{"formula": "La2NiSnO6", "sg": "P4/mmm, tetragonal", "xc": "PET-OMat-S (machine-learned potential)", "volume [Å³/atom]": 13.1}
{"formula": "MnIr3Al2", "sg": "P-3m1", "case": "spins 90° spiral", "xc": "PBEsol", "net magnetic moment [μB/atom]": 0.00}
{"formula": "Sc2TiGe", "sg": "Cmcm, orthorhombic", "case": "keeping the TiNb2Ge lattice", "xc": "LDA+SOC", "net magnetic moment [μB/atom]": 0.34}
{"formula": "TaVIr10", "sg": "Imm2, orthorhombic", "case": "under biaxial strain of +3.6% in the (001) plane, other dimensions fixed", "xc": "PBEsol", "density of states within about 0.4 eV of the Fermi level [states/eV per atom]": 0.964, "energy relative to the unstrained cell [meV/atom]": 86.80, "mean in-plane stress, positive in tension [GPa]": 24.70}
{"formula": "Ba5Mg", "sg": "Cmmm, orthorhombic", "xc": "r2SCAN", "density of states within about 0.2 eV of the Fermi level [states/eV per atom]": 1.267, "shear modulus (Hill average) [GPa]": 6.58, "Young's modulus (Hill average) [GPa]": 16.12, "energy relative to the C2/m structure [meV/atom]": 19.64, "Poisson's ratio (Hill average)": 0.224, "longitudinal speed of sound in a polycrystal [km/s]": 2.288}
{"formula": "Sc3GaAl4N8", "sg": "Cm, monoclinic", "xc": "PBEsol", "formation energy [eV/atom]": -1.43}
{"formula": "SnHgSe2", "case": "nanosheet", "xc": "PBEsol", "lattice constant a [Å]": 4.216, "mean distance to the nearest neighbour [Å]": 2.671, "height between the outermost atoms [Å]": 5.016}
{"formula": "Cd3Hg4STe6", "sg": "R3m", "xc": "HSE06", "calculated band gap [eV]": 0.42}
{"formula": "ordered In0.5Ga0.5Bi", "sg": "I-42d, tetragonal", "case": "+3.6% isotropic strain within the (001) plane", "xc": "PBEsol", "density of states within about 0.2 eV of the Fermi level [states/eV per atom]": 0.104, "energy relative to the unstrained cell [meV/atom]": 12.43, "mean in-plane stress, positive in tension [GPa]": 1.601}
{"formula": "TiTa2Ge6", "sg": "C222", "case": "+2.4% uniaxial strain along [001]", "xc": "BEEF-vdW", "remark": "doubtful", "energy relative to the unstrained cell [meV/atom]": 8.765}
{"formula": "TaRuCo2", "sg": "I4/mmm, tetragonal", "case": "-1.6% isotropic strain within the (001) plane", "xc": "PET-OMat-S (machine-learned potential)", "energy relative to the unstrained cell [meV/atom]": 8.613, "mean in-plane stress, positive in tension [GPa]": -6.734}
{"formula": "Sr2AuCuP2", "sg": "P-6m2, hexagonal", "case": "keeping the Sr2NiCuP2 lattice", "xc": "PBEsol", "density of states within about 0.2 eV of the Fermi level [states/eV per atom]": 0.300}
{"formula": "ordered Sc0.25In0.75N", "sg": "P-43m, cubic", "xc": "PBEsol", "shear modulus (Hill average) [GPa]": 47.60, "Young's modulus (Hill average) [GPa]": 128.3, "elastic constant C11 [GPa]": 174.6, "elastic constant C12 [GPa]": 123.1, "elastic constant C44 [GPa]": 71.74}
{"formula": "La2RhIn4Ge2", "sg": "I4/mmm, tetragonal", "xc": "rMS-RPBEl", "remark": "doubtful: it includes the strain energy of another functional's geometry", "formation energy [eV/atom]": -0.61}
{"formula": "IrNiCuAl2", "sg": "P3m1, trigonal", "case": "under 3 GPa", "xc": "LAK", "density of states within about 0.2 eV of the Fermi level [states/eV per atom]": 0.427}
{"formula": "PbGe3Se6", "sg": "Pm, monoclinic", "case": "+6.75% shear deformation between [100] and [010]", "xc": "MVS", "density of states within about 0.2 eV of the Fermi level [states/eV per atom]": 0.269}
{"formula": "Co5Pd3", "sg": "R3m, rhombohedral", "case": "FM", "xc": "optPBE-vdW", "calculated band gap [eV]": 0.00}
{"formula": "TaTi2Se4Te2", "sg": "P3m1", "case": "+1% biaxial strain in the (0001) plane", "xc": "r2SCAN+D3(BJ)", "remark": "doubtful: the average over energy may be far from the value at the Fermi level itself, and can even change the other way", "density of states within about 0.2 eV of the Fermi level [states/eV per atom]": 0.713}
{"formula": "LiAgC2", "sg": "P-6m2, hexagonal", "case": "+1.5% isotropic strain within the (0001) plane", "xc": "HSE06", "calculated smallest direct gap [eV]": 3.483, "hole mass (harmonic mean over directions) [m_e]": 1.290, "energy relative to the unstrained cell [meV/atom]": 0.956, "mean in-plane stress, positive in tension [GPa]": 0.739}
{"formula": "Co3Pt2Fe3", "sg": "R-3m, rhombohedral", "xc": "SCAN+rVV10", "density of states within about 0.2 eV of the Fermi level [states/eV per atom]": 0.654, "spin polarisation near the Fermi level [%]": -56.71, "largest spin moment on one atom [μB]": 3.119}
{"formula": "CO2", "sg": "P4_2/mnm, tetragonal", "xc": "optB88-vdW", "mean electron effective mass [m_e]": 0.74}
{"formula": "BaCdO2", "sg": "P4/nmm, tetragonal", "xc": "LDA", "formation energy [eV/atom]": -2.15}
{"formula": "C20H17ClN2O4", "sg": "P1, triclinic", "case": "under 2 GPa", "xc": "rVV10", "volume [Å³/atom]": 8.8, "experiment": "C20H17ClN2O4 (P1) at ambient pressure: volume = 10.29 Å³/atom (296 K, diffraction)"}
{"formula": "Ta4Cr3C7", "sg": "R3, rhombohedral", "case": "parallel (FM) spin order", "xc": "r2SCAN", "net magnetic moment [μB/atom]": 0.53}